Calculated properties

Compound, Space group, System, Functional, Result, observed
Ta3C2Si, P6_3/mmc, "biaxially strained by -1.5% in the (0001) plane, cell otherwise fixed", r2SCAN+SOC, density of states within about 0.4 eV of the Fermi level 0.416 states/eV per atom, -
Na3CoNi4O8, C2/m, -, DFT-r2SCAN, "computed gap between filled and empty bands at the mesh's k-points, which can be wider than the band gap (0 if under 0.1 eV) 0.00 eV", -
Pb2SSe, R-3m, -1% strain applied along the [1-100] axis, DFT-PBE, computed band gap 0.36 eV, "unstrained PbS0.5Se0.5 (alloy, Fm-3m): band gap 0.33 eV (300 K)"
LaPd2Ge3, P6/mmm, -, DFT-PBEsol, density of states within about 0.2 eV of the Fermi level 0.408 states/eV per atom, -
Mg4SeTe3, P-4m2, -, MACE-MPA-0 (machine-learned potential), volume 32.3 Å³/atom, -
wurtzite CdTe, -, -, PW91, volume 35.7 Å³/atom, CdTe (F-43m): volume 34.01 Å³/atom (diffraction)
GaAlAs2, P3m1, -, PET-OMat-S (machine-learned potential), formation energy -0.40 eV/atom, -
BiTaO4, P-4m2, -, DFT-PBEsol, computed smallest direct gap 1.423 eV, "BiTaO4 (P-1): band gap 3.06 eV (powder, UV-vis diffuse reflectance)"